{"compound": "ordered Ge₀.₇₅Si₀.₂₅", "space_group": "P2/m", "system": "arsenic-on-germanium substitution (next to 3 Ge and 1 Si), on 1 of 24 sublattice sites", "method": "DFT (LDA)", "calculated E_LUMO − E_HOMO [eV]": 0.000}
{"compound": "LiPtF₆", "space_group": "R3̄", "system": "neutral native lithium interstitial, 32 atoms per supercell", "method": "LAK", "density of states within about 0.4 eV of the Fermi energy [states/eV per atom]": 0.476}
{"compound": "CuPt-ordered Ga₀.₅Al₀.₅As (112̄0)", "system": "film 6.1 angstroms in thickness", "method": "DFT (PBE)", "electron affinity [eV]": 4.8}
{"compound": "InScSe₃", "space_group": "P6₃/mmc", "method": "DFT (PBE)", "remark": "doubtful: it includes the strain energy of another functional's geometry", "heat of formation [eV atom⁻¹]": -1.0}
{"compound": "InAlP2", "space_group": "Pmc21", "system": "(010) surface, 13.8 Å film", "method": "HSE03", "calculated minimum direct band gap [eV]": 2.319, "experiment": "In0.5Al0.5P (zincblende random alloy, F-43m): smallest direct gap = 2.6 eV (film, low-temperature optical absorption)"}
{"compound": "ordered Sn₀.₂₅Si₀.₇₅ (100)", "space_group": "P2/m", "system": "slab thickness 11.4 Å, H-passivated", "method": "DFT (PBEsol)", "γ (relative to bulk and molecular H₂) [J/m^2]": 0.251}
{"compound": "LiNbO3-type ZnGeO₃ (112̄0)", "space_group": "R3c", "system": "film 5.1 angstroms in thickness", "method": "PBE+D3", "valence band maximum below the vacuum level [eV]": 6.8}
{"compound": "beta-brass (CuZn)", "system": "(110) face, film 12.3 angstroms in thickness", "method": "DFT (PBEsol)", "work function φ [eV]": 4.7}
{"compound": "Si-II", "system": "neutral carbon in an interstitial position, 32 atoms per supercell", "method": "DFT (r2SCAN)", "density of states within about 0.4 eV of the Fermi energy [states/eV per atom]": 0.343}
{"compound": "Bi₄SeS₃I₄", "space_group": "Pm", "method": "PET-MAD-S 1.6 (machine-learned potential)", "Debye temperature derived from elastic moduli [K]": 111.6}
{"compound": "GeSi₂N₄", "space_group": "Pm", "method": "GFN1-xTB (tight binding)", "calculated band-gap energy [eV]": 4.0}
{"compound": "MoGeSi", "space_group": "I4mm", "system": "neutral missing molybdenum atom, 27 atoms per supercell", "method": "DFT (LDA)", "density of states within about 0.4 eV of the Fermi energy [states/eV per atom]": 0.178}
{"compound": "LuHf2Zr", "space_group": "P-6m2", "method": "DFT (PBEsol)", "bulk elastic modulus [GPa]": 91}
{"compound": "InTe", "system": "2D slab", "method": "DFT (PBEsol)", "electron affinity [eV]": 3.9}
{"compound": "ThCr2Si2-type LaCo₂P₂ (101)", "system": "film 7.1 angstroms in thickness", "method": "DFT (PBEsol)", "density of states within about 0.2 eV of the Fermi energy [states/eV per atom]": 0.599, "maximum local spin moment [μ_B]": 0.000}
{"compound": "SnPtSeS₃", "system": "2D slab", "method": "HSE06@PBE", "calculated band-gap energy [eV]": 1.8}
{"compound": "HfTa₂C₃", "space_group": "C2/m", "system": "niobium-on-tantalum substitution, on 1 of 10 sublattice sites", "method": "DFT (r2SCAN)", "a-axis lattice constant [angstrom]": 5.531, "lattice constant b [angstrom]": 9.577, "c [angstrom]": 3.193, "average bond length at the dopant site (6 nearest neighbors) [angstrom]": 2.268, "relative variation of the volume per atom [%]": 0.114}
{"compound": "Bi₂O₂Se (101)", "space_group": "I4/mmm", "system": "film 3.7 angstroms in thickness", "method": "HSE06@PBE", "electron affinity [eV]": 3.2}
{"compound": "MoSSe", "space_group": "P3̄m1", "method": "DFT (LDA)", "remark": "doubtful: it includes the strain energy of another functional's geometry", "heat of formation [eV atom⁻¹]": -0.9}
{"compound": "BaLaGaO₄", "space_group": "P2₁2₁2₁", "method": "DFT (PBEsol)", "remark": "doubtful: it includes the strain energy of another functional's geometry", "heat of formation [eV atom⁻¹]": -2.9}
{"compound": "TiNbN₂ (001)", "space_group": "I4₁/amd", "system": "film 4.3 angstroms in thickness", "method": "DFT (PBE)", "work function φ [eV]": 2.9}
{"compound": "hexagonal close-packed Re", "system": "neutral native rhenium interstitial, 36-atom supercell, referenced to the pure elements", "method": "DFT (LDA)", "remark": "doubtful: it includes the strain energy of another functional's geometry", "formation energy [eV]": 9.0}
{"compound": "HfSn₂Se₆", "space_group": "C2/m", "system": "2D slab, 1L", "method": "HSE06@PBE", "electron affinity [eV]": 5.3}
{"compound": "BiSbI6", "space_group": "P312", "system": "sheet, 3 layers", "method": "DFT (LDA)", "calculated minimum direct band gap [eV]": 1.951}